First-principles data

## PtRu2W (Amm2, orthorhombic), under biaxial strain of -2% in the (001) plane
r2SCAN meta-GGA results
a: 3.765 Å
cell parameter along the b axis: 7.631 Å
c: 7.964 Å
density ρ: 16.87 g/cm3
⟨d_NN⟩: 2.626 Å
minimum first-shell distance around W: 2.575 Å

## S8Sn2TiV (P2/m, monoclinic), under biaxial strain of -1% in the (001) plane
r²SCAN+D3(BJ) results
a: 5.654 Å
cell parameter along the b axis: 6.949 Å
c: 6.253 Å
density ρ: 4.006 g/cm3
⟨d_NN⟩: 2.436 Å
minimum first-shell distance around S: 2.395 Å

## LiMgPtSb (F-43m)
r2SCAN meta-GGA results
a: 6.480 Å
density ρ: 8.497 g/cm3
⟨d_NN⟩: 2.806 Å
measured: a = 6.308 Å (filled zincblende type)

## HfMn3Zr2 (P-3m1, trigonal), treated as non-magnetic
r2SCAN meta-GGA results
a: 4.474 Å
c: 10.94 Å
density ρ: 9.211 g/cm3
⟨d_NN⟩: 2.723 Å

## BaTiRuO6 (P312)
r2SCAN meta-GGA results
a: 5.191 Å
c: 5.686 Å
density ρ: 4.783 g/cm3
⟨d_NN⟩: 2.006 Å

## AgGaHg2Te4 (I-42m, tetragonal), under biaxial strain of -2.25% in the (001) plane
r2SCAN meta-GGA results
a: 6.316 Å
c: 13.05 Å
density ρ: 6.949 g/cm3
⟨d_NN⟩: 2.703 Å
minimum first-shell distance around Ag: 2.769 Å
longest center-to-vertex distance in the Ag coordination polyhedron: 2.769 Å

## MoN4Ru2Ti (P-3m1, trigonal), at 12 GPa
r2SCAN meta-GGA results
a: 2.846 Å
c: 10.95 Å
density ρ: 8.696 g/cm3
⟨d_NN⟩: 2.100 Å
minimum first-shell distance around Mo: 2.130 Å
longest center-to-vertex distance in the Mo coordination polyhedron: 2.130 Å

## BiNaO8W2 (C2/m, monoclinic)
HSE06 hybrid DFT results
a: 10.23 Å
cell parameter along the b axis: 11.10 Å
c: 7.264 Å
density ρ: 7.410 g/cm3
⟨d_NN⟩: 1.915 Å
angle β between the conventional lattice vectors a and c: 127.7 °

## alpha-HgNa, at 4 GPa
DFT (PBEsol) results
a: 6.350 Å
cell parameter along the b axis: 10.71 Å
c: 5.012 Å
density ρ: 8.717 g/cm3
⟨d_NN⟩: 3.065 Å
minimum first-shell distance around Na: 3.070 Å
measured: HgNa (Cmcm): a = 7.19, b = 10.79, c = 5.21 Å (diffraction, on the paper's own axes)

## tetragonal scheelite BiVO4 (I41/a), -0.8% biaxial strain in the (001) plane
HSE06 hybrid DFT results
a: 5.069 Å
c: 11.74 Å
density ρ: 7.134 g/cm3
⟨d_NN⟩: 1.825 Å
minimum first-shell distance around O: 1.708 Å
longest center-to-vertex distance in the O coordination polyhedron: 1.708 Å
measured: unstrained BiVO4 (pucherite, Pbcn): density = 6.57 g/cm³; unstrained BiVO4 (tetragonal scheelite type, I41/a): a = 5.147, c = 11.722 Å

## As2CuIrLa2O2 (P-4m2, tetragonal)
r2SCAN meta-GGA results
a: 4.146 Å
c: 8.490 Å
density ρ: 8.139 g/cm3
⟨d_NN⟩: 2.415 Å
minimum first-shell distance around Ir: 2.441 Å
longest center-to-vertex distance in the Ir coordination polyhedron: 2.441 Å

## Fe2MnNi2Pt (C2/m, monoclinic)
DFT (PBEsol) results
a: 8.155 Å
cell parameter along the b axis: 3.615 Å
c: 5.122 Å
density ρ: 11.10 g/cm3
⟨d_NN⟩: 2.523 Å
angle β between the conventional lattice vectors a and c: 108.2 °